| Crystal | Symmetry | Case | Theory | Remark | Result | expt. |
|---|---|---|---|---|---|---|
| LaBi₅Al₂O₁₂ | Cm, #8 | - | SevenNet-0 (machine-learned potential) | - | lowest zone-center optical phonon frequency (negative if imaginary) -100.5 cm-1 | - |
| W₂Mo₂S₃Te₅ | Pm, #6 | - | r2SCAN+D3(BJ) | - | length of lattice vector a 5.835 angstrom; unit-cell edge length b 3.389 angstrom; lattice parameter c 13.98 angstrom; D_calc 7.779 g/cm^3; mean distance to the closest neighbouring atom 2.533 angstrom; cell angle beta (conventional cell) 92.05 degrees | - |
| Li₇TiO₆ | R3, #146 | - | GGA-PBE | - | calculated band gap 0.00 eV | - |
| CdBi₂Te₄ | - | nanosheet | GGA-PBEsol | - | calculated band gap 0.80 eV | - |
| Al7As4Sb3 | R3m | - | MACE-MPA-0+D3(BJ) (machine-learned potential) | - | elastic stiffness c44 25.84 GPa | - |
| Sr₄GeBr₄ | P-43m, #215 | on the lattice of Ca4GeBr4 | PET-OMat-S (machine-learned potential) | - | elastic stiffness c11 49.50 GPa; elastic stiffness c12 33.44 GPa; elastic stiffness c44 -9.19 GPa | - |
| NaBiS₂ | R-3m, #166 | - | GGA-PBE | - | calculated minimum vertical band gap 1.621 eV | NaBiS2 (alloy, Fm-3m): band gap 1.4 eV (nanostructure, optical absorption) |
| Cs2HgBiF6 | Fm-3m | - | revTPSS | doubtful: it includes the strain energy of another functional's geometry | E_f -2.21 eV atom⁻¹ | - |
| PtAu | R-3m, #166 | - | GGA-PBE | - | isotropic aggregate VP 3.591 km s⁻¹; transverse acoustic velocity vT in polycrystalline form 1.517 km s⁻¹; θD from elastic constants 199.9 K | - |
| NbW₂Al₆ | C222, #21 | - | r²SCAN | - | DOS within ~0.2 eV of EF 0.715 states/eV per atom | - |
| Co₂PdNi₂ | R-3m, #166 | - | GGA-PBEsol | - | length of lattice vector a 2.541 angstrom; lattice parameter c 30.68 angstrom; D_calc 9.922 g/cm^3; mean distance to the closest neighbouring atom 2.449 angstrom; d_min(Ni–first shell) 2.426 angstrom; distance from nickel to the furthest atom in its first coordination sphere 2.541 angstrom | - |
| CuS | P42/mmc | - | GGA-PBEsol | - | D_calc 4.540 g/cm^3; mean distance to the closest neighbouring atom 2.268 angstrom; length of lattice vector a 3.436 angstrom; lattice parameter c 5.925 angstrom; mean bond length between the S site and its 4 nearest neighbours 2.268 angstrom | CuS (covellite, P63/mmc): density 4.6 g/cm³ |
| Hf₂TiMoN₄ | P4mm, #99 | at 9 GPa | r²SCAN | - | DOS within ~0.2 eV of EF 0.451 states/eV per atom | - |
| Mg2InGa3O8 | R-3m | - | GGA-PBEsol | - | length of lattice vector a 5.976 angstrom; lattice parameter c 15.00 angstrom; D_calc 5.377 g/cm^3; mean distance to the closest neighbouring atom 2.005 angstrom | - |
| KAg₂PS₄ | I-42m, #121 | +2% biaxial strain in the (100) plane | GGA-PBEsol | - | CBM effective mass 0.23 m_0 | - |
| SnSe₂ | - | nanosheet, +1.5% biaxial strain in its plane | r²SCAN | - | EA 5.32 eV | - |
| GeInSbSe₄ | - | nanosheet | HSE06@PBE | - | calculated band gap 0.85 eV | - |
| HfGeO₄ | R-3m, #166 | - | CHGNet 0.3.0 (machine-learned potential) | without LO-TO splitting | highest Γ-point phonon frequency 639 cm-1 | - |
| GaAl₂PAs₂ | P3m1, #156 | - | HSE06@PBE | - | calculated minimum vertical band gap 2.203 eV | - |
| Ag₃In₃GaSb | Pm, #6 | - | LAK | - | calculated band gap 0.00 eV | - |
| MoReS3Se | P-6m2 | +1% biaxial strain in the (0001) plane | PBE+D3(BJ) | - | DOS within ~0.4 eV of EF 0.428 states/eV per atom; E(ε) − E(0) 2.352 meV/atom; direction-averaged in-plane stress σip (positive for tension) 1.965 GPa | - |
| Ru2PtPdSi4 | Pm | - | PW91 | doubtful: it includes the strain energy of another functional's geometry | E_f -0.62 eV atom⁻¹ | - |
| CsAg3O2 | P-3m1 | -0.8% biaxial strain in the (0001) plane | GGA-PBE | - | E(ε) − E(0) 0.483 meV/atom; direction-averaged in-plane stress σip (positive for tension) -0.310 GPa | - |
| LiV2O4 | Fd-3m | started as Imma | r²SCAN | doubtful: it includes the strain energy of another functional's geometry | relative energy vs. the P21/m polymorph -77.62 meV/atom | - |
| demicheleite-(I) (BiSI) | - | -1.5% uniaxial strain along [010] | PBE0@PBE | - | calculated band gap 3.12 eV | unstrained BiSI (Pnma): band gap 1.59 eV |
| Ga₄PAs₃ | Pm, #6 | at 2 GPa | GGA-PBEsol | - | distance from arsenic to the furthest atom in its first coordination sphere 2.439 angstrom; change in cell volume -2.545 % | - |
| Sc₂GaAlO₆ | P-6m2, #187 | - | GW (G₀W₀@PBE) | - | calculated minimum vertical band gap 5.531 eV | - |
| Ge3N4 | P31c | - | GGA-PBEsol | - | D_calc 5.223 g/cm^3; mean distance to the closest neighbouring atom 1.834 angstrom; length of lattice vector a 8.224 angstrom; lattice parameter c 5.946 angstrom; mean bond length between the Ge site and its 4 nearest neighbours 1.841 angstrom | density 5.25 g/cm³ (α), a = 8.202, c = 5.941 Å (powder) |
| TiSnS₄ | Pc, #7 | on the lattice of ZrSnS4 | HSE | - | calculated minimum vertical band gap 0.703 eV | - |
| InAlO₃ | R-3c, #167 | - | GGA-PBE | - | calculated minimum vertical band gap 2.009 eV | - |
| Co2OSeI2 | P4mm | - | DFT-LDA | - | total magnetic moment per atom 0.34 μB per atom | - |
| ScInN₂ | Cm, #8 | - | PET-OMAD-S (machine-learned potential) | without LO-TO splitting | highest Γ-point phonon frequency 579 cm-1 | - |